Computed values

At the B3LYP level, NaCl (table salt) shows a Debye characteristic temperature of 307 K. In experiments on it, the Debye temperature is 322 K (from elastic constants at 0 K).
According to vdW-DF-cx, β-Ge3N4 in P63/m has a formation energy of -0.2 eV/atom. In the lab, Ge3N4 (phase not stated) shows a formation enthalpy of -65.27 kJ/mol (298 K).
According to optB88-vdW, P-phase sodium niobium oxide in Pbcm has a formation energy of -2.8 eV/atom. Experimentally, it has a formation enthalpy of -1315.9 kJ/mol (298 K).
At the HSEsol level, YbVO₄ (ytterbium orthovanadate) in I4₁/amd shows a site-resolved spin magnetic moment of Yb of 0.99 μ_B.
According to revPBE+D3, zircon-type ytterbium orthophosphate has a site-resolved spin magnetic moment of Yb of 0.81 μ_B.
According to r²SCAN, NaInSe2 in R-3m has a formation energy of -1.0 eV/atom.
According to G₀W₀@r²SCAN, rubidium copper vanadium sulfide (Rb₂CuVS₄) in Fddd (structure relaxed with r2SCAN+rVV10) has a calculated energy gap of 2.5 eV.
At the LAK level, monticellite (calcium magnesium orthosilicate) shows a cell parameter a of 11.111 Å, a lattice constant b of 6.378 Å and a lattice parameter c of 4.819 Å. In the lab, CaMgSiO4 (Pnma) shows a = 11.105, b = 6.381, c = 4.821 Å (diffraction, on the paper's own axes).
At the r²SCAN level, antifluorite magnesium plumbide shows an average volume per atom of 27 Å³/atom. When it is measured, the volume is 26.38 Å³/atom (293 K, diffraction).
At the G₀W₀@r²SCAN level, B1 chromium mononitride (at the r²SCAN equilibrium geometry) shows a calculated smallest valence-to-conduction band separation at the same k-point of 1.14 eV.
According to PBEsol, B2 cobalt aluminide in Pm-3m has a cell parameter a of 2.823 Å. In the lab, CoAl (Pm-3m) shows a = 2.86 Å.
According to optB88-vdW, delafossite copper gallium oxide in R-3m has a formation energy of -1.5 eV/atom.
At the RPBE level, grossular (Ca₃Al₂Si₃O₁₂) shows a bulk elastic modulus of 141 GPa. Experimentally, it has a bulk modulus of 166.9 GPa (grossular, 298 K, isothermal, Reuss, from equation of state).
According to BEEF-vdW, SeO₂ (selenium(IV) oxide) in P4₂/mbc has a formation energy of -0.7 eV/atom. Measurements on it find a formation enthalpy of -0.799 eV/atom (298 K).
According to r²SCAN, Ba₄B₁₁O₂₀F in Cmc2₁ has a formation energy of -2.9 eV/atom.
At the HSE06 level, thio-LISICON Li₄GeS₄ shows a calculated energy gap of 3.7 eV. When it is measured, the band gap is 4.13 eV (orthorhombic).